DFT results

Calculations on LiNb3O8 in P21/c with HSE06 hybrid DFT (remark: of the electrons alone, at long wavelengths) yield a refractive index of 2.17 and a birefringence of 0.0960.
Calculations on Ba3V4O13 in C2/c with HSE06 hybrid DFT (remark: of the electrons alone, at long wavelengths) yield a refractive index of 1.77 and a birefringence of 0.0423.
As measured, KMgF3 (Pm-3m) has a refractive index of 1.392 (at 589 nm). Calculations on perovskite KMgF3 in Pm-3m with r2SCAN meta-GGA (remark: of the electrons alone, at long wavelengths) yield a refractive index of 1.42 and a birefringence of 0.000.
Calculations on BiTaO4 in Pnna with BLYP (remark: of the electrons alone, at long wavelengths) yield a refractive index of 2.36 and a birefringence of 0.0660.
As measured, BaF2 (Fm-3m) has a refractive index of 1.5 (rounded value). Calculations on cubic BaF2 in Fm-3m (on the r2SCAN structure) with r2SCAN with spin-orbit coupling, by independent particles and with the shift to HSE06's gap, at long wavelengths yield a refractive index of 1.50 and a birefringence of 0.000.
In experiments on LiH (Fm-3m), the refractive index is 1.9 (prism indices at 436-589 nm extrapolated to infinite wavelength). With revPBE+D3, we obtain for LiH in Fm-3m (remark: of the electrons alone, at long wavelengths) a refractive index of 2.13 and a birefringence of 0.000.
As measured, Bi4Ge3O12 (I-43d) has a refractive index of 2.15 (undoped). With GGA-PBEsol, we obtain for eulytite-type Bi4Ge3O12 (remark: of the electrons alone, at long wavelengths) a refractive index of 2.16 and a birefringence of 0.000.
When CdP2 (P43212) is measured, the refractive index is 3.422 (single crystal, at 632.8 nm, in the basal plane, 293 K). With PBE0, we obtain for β-CdP2 (remark: of the electrons alone, at long wavelengths) a refractive index of 2.82 and a birefringence of 0.0920.
Experimentally, CaGa2O4 (phase not stated) has a refractive index of 1.751 (at 589 nm, least principal value). With revPBE+D3, we obtain for CaGa2O4 in Pna21 (remark: of the electrons alone, at long wavelengths) a refractive index of 1.88 and a birefringence of 0.0488.
With PBE0, we obtain for Ba2YTaO6 in Fm-3m (remark: of the electrons alone, at long wavelengths) a refractive index of 2.01 and a birefringence of 0.000.
Measurements on CuI (F-43m) find a refractive index of 2.321 (at 632.8 nm). Calculations on zinc-blende CuI with r2SCAN meta-GGA (remark: of the electrons alone, at long wavelengths) yield a refractive index of 2.39 and a birefringence of 0.000.
As measured, CuBr (F-43m) has a refractive index of 2.16 (at 535 nm). With r2SCAN with independent particles and r2SCAN's gap, we obtain for gamma-CuBr in F-43m (on the r2SCAN structure) (remark: at long wavelengths) a refractive index of 2.30 and a birefringence of 0.000.
With HSE06 hybrid DFT, we obtain for Ni3(BO3)2 kotoite (remark: of the electrons alone, at long wavelengths) a refractive index of 1.90 and a birefringence of 0.0535.
Calculations on Ba2ZnWO6 in Fm-3m with RPBE (remark: of the electrons alone, at long wavelengths) yield a refractive index of 2.20 and a birefringence of 0.000.
Calculations on BaTm2CuO5 in Pnma (on the r2SCAN+rVV10 structure) with HSE06 hybrid DFT (remark: on the structure from r²SCAN+rVV10, of the electrons alone, at long wavelengths) yield a refractive index of 2.05 and a birefringence of 0.0540.
Measurements on YVO4 (I41/amd) find a refractive index of 1.97 (at 800 nm) and a size of the birefringence of 0.23 (tetragonal, single crystal, at 589 nm). With HSE06+D3, we obtain for YVO4 in I41/amd (remark: of the electrons alone, at long wavelengths) a refractive index of 1.94 and a birefringence of 0.173.